Task: estimate the PBE result for K4TaBiSb2O12 (I4/mmm).
Answer: cell volume per atom 13.6 A^3/atom

Q: What does LDA give for marcasite-type FeSe2 (Pnnm)?
A: The cell volume per atom is 15.7 A^3/atom.
In experiments on it, the volume is 16.51 Å³/atom (148 K, diffraction).